First-principles data

Task: estimate the DFT (PBEsol) result for NaY2CuS4 [Cmcm] (uniaxially strained by +0.75% along [001]).
Answer: lattice constant a 3.851 Å, lattice constant b 12.83 Å, lattice constant c 13.57 Å, density 3.889 g/cm³, mean distance to the nearest neighbour 2.532 Å and shortest distance from Y to its first shell of neighbours 2.685 Å

Experiment gives Cs3Bi7Se12 (Cm) a = 27.733, b = 4.177, c = 13.286 Å (293 K, X-ray diffraction, on the paper's own axes).
Q: What does DFT (PBEsol) give for Cs3Bi7Se12 [Cm] (+1% uniaxial strain along [100])?
A: The lattice constant a is 27.48 Å, the lattice constant b is 4.185 Å, the lattice constant c is 13.10 Å, the density is 6.493 g/cm³, the mean distance to the nearest neighbour is 2.947 Å and the shortest distance from Se to its first shell of neighbours is 2.787 Å.